Calculated properties

We ran hybrid DFT (HSE06) on Cs2BaPb2Te4 [C2/m] (+1.2% shear strain between [001] and [010]) and found that its mean distance to the nearest neighbour is 3.238 Å, its shortest distance from Ba to its first shell of neighbours is 3.472 Å and its longest distance from Ba to its first shell of neighbours is 3.509 Å.
When silicon diselenide [P-3m1, #164] is calculated with DFT-LDA, the volume is 20.5 Å³ per atom. In experiments on SiSe2 (Ibam), the volume is 28.28 Å³/atom (diffraction).
When La2CuIrAs2O2 [P-4m2] (-4.5% biaxial strain in the (001) plane) is calculated with hybrid DFT (HSE06), the theoretical band gap is 0.00 eV.
When RbAsH<sub>4</sub> [C2, #5] is calculated with DFT (PBEsol), the lowest optical phonon at the zone centre (negative if imaginary) is 52.11 cm⁻¹.
We ran rev-vdW-DF2 on TlNbOBr<sub>4</sub> [C2, #5] ((010) biaxial strain, ε = -0.8%) and found that its theoretical smallest direct gap is 1.313 eV.
When HfTiO4 [Cmmm] is calculated with DFT (PBEsol), the elastic Debye temperature is 581.1 K.
We ran PET-OMat-S (machine-learned potential) on Cu5Ni [P4/mmm] and found that its formation energy is 0.01 eV per atom.
When TiNb2WC4 [R3m] is calculated with DFT (PBEsol) (remark: without LO-TO splitting), the highest zone-center phonon is 678 cm⁻¹.
When scrutinyite (lead dioxide) (uniaxially strained by -1.6% along [100]) is calculated with DFT (PBEsol), the volume is 13.7 Å³ per atom. Experimentally, unstrained PbO2 (Pbcn) has a volume of 13.49 Å³/atom (diffraction).
We ran DFT-LDA on Ga<sub>2</sub>Al<sub>2</sub>AsSb<sub>3</sub> [Pmm2, #25] (atomic ordering with Pm symmetry) (remark: doubtful: it includes the strain energy of another functional's geometry) and found that its energy relative to the Pmm2 order is 0.910 meV/atom.
When HgAsP [R3m] is calculated with SevenNet-0 (machine-learned potential) (remark: doubtful: it relaxed to a cell whose proportions differ from the given one's by over 8%; without LO-TO splitting), the highest zone-center phonon is 302 cm⁻¹.
We ran DFT (r2SCAN) on Nb<sub>3</sub>CrN<sub>3</sub> [Immm, #71] and found that its magnetic moment is 0.20 μB per atom.